trigonal ordered Cd0.5Zn0.5S0.75Se0.25 [#156], +0.5% (0001) biaxial strain by MACE-MPA-0 (machine-learned potential) (remark: without LO-TO splitting) => highest zone-center phonon 303 cm-1
BaTi2SnS6 [P4/mmm] by PET-OMAD-S (machine-learned potential) (remark: without LO-TO splitting) => highest zone-center phonon 404 cm-1
hexagonal ZnCdAsCl [#187] by PW91 (remark: without LO-TO splitting) => highest zone-center phonon 226 cm-1
CdF2 [P3121] by PBEsol (remark: without LO-TO splitting) => highest zone-center phonon 396 cm-1 [measured: CdF2 (Fm-3m): highest zone-centre phonon 315 cm⁻¹ (300 K, Raman scattering)]
rhombohedral RbLaS2 [#166], -1% (0001) biaxial strain by WC (remark: without LO-TO splitting) => highest zone-center phonon 245 cm-1
cubic Cs2NaAlCl6 [#225] by PBEsol (remark: without LO-TO splitting) => highest zone-center phonon 337 cm-1
rhombohedral Ca4ZnO5 [#166] by rigid-ion Morse (force field) (remark: without LO-TO splitting) => highest zone-center phonon 634 cm-1
Si2GeSn [P-4m2], -1% biaxial strain in the (110) plane by PET-MAD-S 1.6 (machine-learned potential) (remark: without LO-TO splitting) => highest zone-center phonon 380 cm-1
BiSbSe3, sheet, +1.5% biaxial strain in its plane by PBEsol (remark: without LO-TO splitting) => highest zone-center phonon 193 cm-1
trigonal Ca6Sb3Br2Cl [#157] by PET-OMAD-S (machine-learned potential) (remark: without LO-TO splitting) => highest zone-center phonon 223 cm-1
trigonal KAgBr2 [#164], +0.75% (0001) biaxial strain by PBEsol (remark: without LO-TO splitting) => highest zone-center phonon 147 cm-1
high cristobalite (silicon dioxide), -1.2% uniaxial deformation along [111] by non-SCC DFTB (tight binding) (remark: without LO-TO splitting) => highest zone-center phonon 1289 cm-1 [measured: unstrained SiO2 (rutile (stishovite), P42/mnm): highest zone-centre phonon 967 cm⁻¹ (Raman scattering)]
ordered In0.5Ga0.5Te, nanosheet by PBE (remark: without LO-TO splitting) => highest zone-center phonon 238 cm-1
rhombohedral BiSb3S3Te3 [#160] by PET-OMat-S+D3(BJ) (machine-learned potential) (remark: without LO-TO splitting) => highest zone-center phonon 224 cm-1
tetragonal In2AlP2As [#119] by MACE-MPA-0 (machine-learned potential) (remark: without LO-TO splitting) => highest zone-center phonon 378 cm-1
Ge3Si [P63mc], -0.8% biaxial strain in the (0001) plane by Tersoff (force field) (remark: without LO-TO splitting) => highest zone-center phonon 436 cm-1
hexagonal KMgBO3 [#194] by PBEsol (remark: without LO-TO splitting) => highest zone-center phonon 1183 cm-1
L10 PdZn by rVV10 (remark: without LO-TO splitting) => highest zone-center phonon 192 cm-1
rhombohedral ordered RuGe0.25Si0.75 [#146], +2.4% (11-20) biaxial strain by PBEsol (remark: without LO-TO splitting) => highest zone-center phonon 434 cm-1
hexagonal TiSiO4 (titanium orthosilicate) [#187], +0.5% uniaxial deformation along [11-20] by PBE (remark: without LO-TO splitting) => highest zone-center phonon 1165 cm-1
cubic ordered Al0.75In0.25As [#215] by PBE (remark: without LO-TO splitting) => highest zone-center phonon 351 cm-1
tetragonal Cu2Mn2AsPb [#99] by SevenNet-l3i5 (machine-learned potential) (remark: without LO-TO splitting) => highest zone-center phonon 201 cm-1
wurtzite AgBr [P63mc] by r2SCAN (remark: without LO-TO splitting) => highest zone-center phonon 139 cm-1 [measured: AgBr (Fm-3m): highest zone-centre phonon 79 cm⁻¹ (290 K, far-infrared reflection)]
cubic tungstic oxide, +0.8% (110) biaxial strain by LDA (remark: without LO-TO splitting) => highest zone-center phonon 577 cm-1
cubic IrSn2 [#225] by SevenNet-l3i5 (machine-learned potential) (remark: without LO-TO splitting) => highest zone-center phonon 93 cm-1
hexagonal WSiC2 [#186] by PBE (remark: without LO-TO splitting) => highest zone-center phonon 765 cm-1
trigonal Cs4Au6S5 [#157], +1.5% uniaxial deformation along [0001] by r2SCAN (remark: without LO-TO splitting) => highest zone-center phonon 350 cm-1
tetragonal SnScSbS4 [#119] by PET-OMAD-S (machine-learned potential) (remark: without LO-TO splitting) => highest zone-center phonon 308 cm-1
trigonal Zr3S4Se2 [#164] by rVV10 (remark: without LO-TO splitting) => highest zone-center phonon 321 cm-1
cubic tricobalt tetraoxide by CHGNet 0.3.0 (machine-learned potential) (remark: without LO-TO splitting) => highest zone-center phonon 431 cm-1 [measured: highest zone-centre phonon 688 cm⁻¹ (cubic spinel, powder, Raman spectroscopy)]
rhombohedral ordered Ga0.5Al0.5P0.5Sb0.5 [#160] by PBE (remark: without LO-TO splitting) => highest zone-center phonon 367 cm-1
Sn4SeTe3 [P4/mmm], -4.5% biaxial strain in the (001) plane by PBEsol (remark: without LO-TO splitting) => highest zone-center phonon 138 cm-1